At the PET-OMat-S (machine-learned potential) level, NiAgIn3 (P3m1) shows an atomic volume of 21 A^3/atom.
At the SevenNet-l3i5 (machine-learned potential) level, orthorhombic Cs2PbSnI4Br2 (Pmmm, No. 47) shows a formation enthalpy of -1.2 eV per atom.
At the DFT-LDA level, an antimony atom occupying a germanium lattice site (SbGe) (site 1 of 2) in monoclinic GeSi2N4 (Pm, No. 6) (1 in 4) (remark: doubtful: it includes the strain energy of another functional's geometry) shows a substitution energy E_sub of 4.6 eV.
According to DFT-LDA, a (10-10)-oriented surface of trigonal TiMoN2 (P-3m1, No. 164) (4.9 Å film) has a specific surface energy of 2.3 J m-2.
At the PET-OMat-S (machine-learned potential) level, a neutral missing aluminum atom (VAl) in cubic AlSb (aluminium antimonide) (F-43m, No. 216) (32-atom cell, Sb-rich) shows an energy of formation of 2.3 eV.
At the PBE+D3(BJ) level, 1T-hafnium disulphide (P-3m1, No. 164) shows a lattice parameter a of 3.598 Å, a c lattice constant of 5.756 Å, a density of 6.243 g cm⁻³, an average nearest-neighbor distance of 2.536 Å and an average interlayer spacing of 5.755 Å. In experiments on it, a = 3.622, c = 5.88 Å (C6) and the density is 6.03 g/cm³ (hexagonal, theoretical density).
At the GGA-PBEsol level, a (001)-oriented surface of chlorargyrite (silver(I) chloride) (11.2 Å film) shows a calculated Eg of 1.0 eV. Experimentally, bulk AgCl (Fm-3m) has a band gap of 3.2 eV (indirect).
At the GGA-PBE level, HfZrCrN3 (P3m1) shows a lattice parameter a of 3.181 Å and a c lattice constant of 7.432 Å.
At the MACE-MPA-0 (machine-learned potential) level, a (001)-oriented surface of monoclinic Co3Al4 (C2/m, No. 12) (13.5 Å film) shows a specific surface energy of 1.6 J m-2.
At the GGA-PBEsol level, a sheet of HfTaSe4 (P2/m) (4 layers) (remark: doubtful: the k-mesh, or the interpolation on it, may be too coarse) shows an electronic density of states near the Fermi level (within about 0.2 eV) of 0.389 states/eV per atom.
At the GGA-PBE level, Ni2Si (Pnma) shows an electronic density of states near the Fermi level (within about 0.4 eV) of 0.419 states/eV per atom.
According to GGA-PBE, monoclinic Sb4Se3Te3 (C2/m, No. 12) has a formation enthalpy of -0.2 eV per atom.
At the PET-MAD-S 1.6+D3(BJ) (machine-learned potential) level, tetragonal CsKF2 (P4/mmm, No. 123) shows an atomic volume of 23 A^3/atom.
According to r²SCAN, orthorhombic Ag2MgZn3 (Cmcm, No. 63) (remark: doubtful: the cell and its end members may not have kept one structure) has a ΔE_mix vs. P63/mmc AgZn2 and P63/mmc AgMg2 of -32.73 meV per atom.
According to DFT-LDA, Fe substituting for Co in Heusler MnCo2Si (Fm-3m) (6.25% Fe) has a lattice parameter a of 5.510 Å, a mean distance between the dopant and its 8 nearest neighbours of 2.379 Å and a change in cell volume per atom of -0.177 %.
According to GGA-PBE, orthorhombic W2MoN3 (Pmn2_1, No. 31) has a lattice parameter a of 2.869 Å, a cell parameter along the b axis of 8.645 Å and a c lattice constant of 4.970 Å.
At the HSE level, a (11-20)-oriented surface of rhombohedral In3Ga2As3Sb2 (R3m, No. 160) (8.6 Å film) shows a valence band maximum below the vacuum level of 5.1 eV.
At the GGA-PBEsol level, a (111)-oriented surface of face-centered cubic ruthenium metal (4.3 Å film) shows an electron work function of 5.2 eV. In the lab, Ru (hcp, P63/mmc) shows a work function of 4.71 eV (298 K).
According to GGA-PBE, a (010)-oriented surface of monoclinic In2AlPAs2 (Cm, No. 8) (4.2 Å film) has a valence band maximum below the vacuum level of 5.4 eV.
At the SevenNet-l3i5 (machine-learned potential) level, monoclinic Zr4CN3 (C2/m, No. 12) shows a formation enthalpy of -1.4 eV per atom.
According to HSE, a neutral missing antimony atom (VSb) in monoclinic Al3AsSb2 (Cm, No. 8) (under -1% of biaxial strain in the (001) plane, 30-atom cell) (remark: doubtful) has a total magnetic moment per cell of 1 μB.
According to r²SCAN+rVV10, a (010)-oriented surface of orthorhombic TiAlAs (Fdd2, No. 43) (8.9 Å film) (remark: doubtful: it includes the strain energy of another functional's geometry) has a specific surface energy of 1.8 J m-2.
At the GGA-PBEsol level, PtCuAl4 (P4/mmm) shows an electronic density of states near the Fermi level (within about 0.2 eV) of 0.343 states/eV per atom.
According to CHGNet 0.3.0 (machine-learned potential), a (110)-oriented surface of tetragonal CoNiAl2 (P4/mmm, No. 123) (6.0 Å film) has a specific surface energy of 1.3 J m-2.
According to mBJ, monoclinic YSc2AlN4 (P2/m, No. 10) has a me* of 0.36 m_e.
At the r²SCAN level, orthorhombic SiO2 (silicon dioxide) (C222_1, No. 20) shows an atomic volume of 15 A^3/atom. In experiments on SiO2 (C2221), the volume is 15.08 Å³/atom (diffraction).
According to TPSS, the (001) surface of TiGeO4 (P21/c) (4.9 Å film) (remark: doubtful: it includes the strain energy of another functional's geometry) has a specific surface energy of 1.0 J m-2.
At the WC level, lanthanum dititanate pyrochlore shows a calculated largest Eg near the Fermi energy of 2.884 eV and a calculated HOMO-LUMO energy gap ΔEHL of 2.884 eV. As measured, La2Ti2O7 (monoclinic perovskite, P21) has a band gap of 3.8 eV.
According to GGA-PBE, cubic InAs (indium(III) arsenide) (Pa-3, No. 205) has a formation enthalpy of -0.1 eV per atom. Experimentally, InAs (F-43m) has a formation enthalpy of -58.6 kJ/mol (298 K).
According to GGA-PBE, HfLiGa (P-6m2) has an electronic density of states near the Fermi level (within about 0.2 eV) of 0.565 states/eV per atom and an average vF of 3.632 10⁵ m/s.
At the PET-MAD-S 1.6+D3(BJ) (machine-learned potential) level, tetragonal Ca2SeS (P4/mmm, No. 123) shows an incompressibility of 56 GPa.
At the MACE-MPA-0 (machine-learned potential) level, orthorhombic TiNbO4 (Cmmm, No. 65) shows an atomic volume of 12 A^3/atom.